Calculated properties

A sheet of CrTe2 was studied in HSE06 hybrid DFT (remark: not the ground state; doubtful: this k-mesh is coarse for a metal), where its E_vac − E_F equals 5.8 eV. wurtzite zinc telluride (wurtzite-type initial configuration) was studied in RPBE (remark: doubtful: it includes the strain energy of another functional's geometry), where its E − E(P63mc, form 1) equals 3.67 meV atom⁻¹. Within DFT (PBEsol), YPt2AlP (P4/nmm) is found to have a density ρ of 10.18 g/cm³, an average nearest-neighbor distance of 2.562 Å, a unit cell dimension a of 4.312 Å, a c lattice constant of 9.422 Å and an avg. NN distance at the Al site (5 neighbors) of 2.485 Å. InGa2As3 (Imm2) (+0.5% equibiaxial strain in (010)) was studied in MACE-MPA-0 (machine-learned potential), where its minimum optical phonon frequency ω_min at the Γ point (imaginary modes negative) equals 60.01 cm^-1. CuSn4 (Ccce) (-3% equibiaxial strain in (010)) was studied in PET-MAD-S 1.6 (machine-learned potential) (remark: doubtful), where its atomic volume equals 24 Å3/atom. Sr2HfNbO6 (P4/mmm) (at p = 6 GPa) was studied in r2SCAN meta-GGA, where its density of states within about 0.2 eV of the Fermi energy equals 0.218 states/eV per atom. rutile stannic oxide (+1% axial strain in the [001] direction) was studied in DFT-LDA (remark: without LO-TO splitting), where its highest Γ-point phonon frequency equals 741 cm^-1. In experiments on unstrained SnO2 (rutile (cassiterite), P42/mnm), the highest zone-centre phonon is 773 cm⁻¹ (Raman). Within DFT (PBE), Sn7Si (P3m1) is found to have an atomic volume of 34 Å3/atom. Within MS2, ScAlN2 (P3m1) (at the lattice parameters of GaAlN2) is found to have a calculated E_gap of 3.3 eV. Within MACE-MPA-0 (machine-learned potential), VOS (Pmn21) (remark: doubtful: it relaxed to a cell whose proportions differ from the given one's by over 8%) is found to have a Voigt–Reuss–Hill shear modulus of 37.75 GPa and a Young's modulus E in the Hill approximation of 96.31 GPa. Within DFT-LDA, Mn2NiAuSb2 (R3m) (at p = 2 GPa) is found to have a density of states within about 0.2 eV of the Fermi energy of 0.338 states/eV per atom, a spin polarization around the Fermi energy of 6.54 % and a highest spin magnetic moment among all atomic sites of 3.993 μ_B. Within DFT (PBE), KNiFeAs2 (I-4m2) is found to have a calculated E_gap of 0.0 eV.